1. orthorhombic BaS3 (space group No. 41): PET-MAD-S 1.6 (machine-learned potential) average volume per atom 28.7 Å³ per atom [experimental value: BaS3 (P21212): volume = 24.16 Å³/atom (diffraction)]